Formula, Space group, System, Functional, Remark, Theoretical energy gap [eV], expt.
SnO2, "Cc, #9", -, r²SCAN, -, 2.83, "SnO2 (tetragonal, P42/mnm): band gap 3.6 eV"
AlNiPdBa, "R3m, #160", -, HSE06, -, 0.00, -
GaNaGeO4, "I-4, #82", -, MS1, -, 3.85, -
TiPt4Al, Cmmm, +2% biaxial strain in the (001) plane, HSE06, -, 0.00, -
ordered Cd0.25Zn0.75O, "Amm2, #38", -, PBEsol, -, 0.28, "Cd0.25Zn0.75O (alloy, P63mc): band gap 2.46 eV (film, near-band-edge luminescence)"
Mg3Zn2S3Se2, R3m, -, HSE06, -, 3.13, -
Zn3Be3Te4Se2, "P1, #1", -, r²SCAN, -, 2.35, -
SnSTe, I212121, -1% uniaxial strain along [100], HSE06, -, 1.88, -
Rh2Co3Ni, C2/m, +2% uniaxial strain along [001], LDA, -, 0.00, -
IrSbAs, "P21/c, #14", -, r²SCAN, -, 0.95, "IrSbAs (phase not stated): band gap 0.4 eV (ceramic, thermal gap, approximate, from data up to 800 K, resistivity vs temperature)"
LuAt3, "Cmcm, #63", -, r2SCAN+D3(BJ)-ATM, -, 2.16, -
ordered GeAs0.5P0.5, "I41md, #109", -, HISS, -, 0.00, -
MoCdF6, "R-3, #148", -, HSE06, doubtful: it relaxed to a cell whose proportions differ from the given one's by over 8%, 2.32, -
LiO, P-62m, -, HSE06, -, 4.02, "LiO (P63/mmc): optical gap 3.0 eV (powder, 295 K, UV/Vis diffuse reflectance)"
cubic antiperovskite Mg3NSb, -, -, B3PW91, -, 1.86, "Mg3NSb (Pm-3m): smallest direct gap 1.3 eV (film, 295 K, optical absorption onset)"
Sr2TeCl2, "P-3m1, #164", -, TASK, -, 4.64, -
Fe5Hf, "F-43m, #216", under 5 GPa, OFR2, -, 0.00, -
Pd2In2Sn, P-3m1, -, PBEsol+DMFT, -, 0.00, -
MgLuPO, "R-3m, #166", -, HSE12, -, 2.94, -
AgMgCsO2, "Cmme, #67", -, optPBE-vdW, -, 1.39, -
MoCo2, Cmcm, at 10 GPa, PBEsol, -, 0.00, -
Bi2CdTe2Se2, "C2, #5", at the lattice parameters of CdIn2Te2Se2, PBEsol, doubtful: the gap is so narrow that the bands may be crossed or inverted, 0.05, -
AlAg2, "Cmcm, #63", -, HSE06, -, 0.00, -
Tl2HgSiSe4, I-42m, -, AM05, -, 0.79, -
Cd2SrBaO2S2, "P3m1, #156", -, LC-ωPBE, -, 8.02, -
BaO4, "C2/c, #15", -, r2SCAN+D3(BJ)-ATM, -, 0.00, -
beta-ErH2, "Fm-3m, #225", +1% equibiaxial strain in (110), PBEsol+SOC, -, 0.00, -
ordered Mg0.4Cd0.6Te, "R3m, #160", -, HSE06, -, 2.01, "Mg0.4Cd0.6Te (alloy, F-43m): band gap 2.35 eV (film, 5 K)"
ordered Ta0.5Nb0.5Cr2, "F-43m, #216", at the lattice parameters of HfNbCr4, HSE06, -, 0.00, -
TiGeO4, "I-4m2, #119", -3.6% biaxial (110) strain at constant perpendicular cell length, HSE06, -, 4.14, -
LuInV2O8, I-4, -, DD-RSH-CAM, -, 4.57, -
Ta5Mo, P-1, -, LDA, -, 0.00, -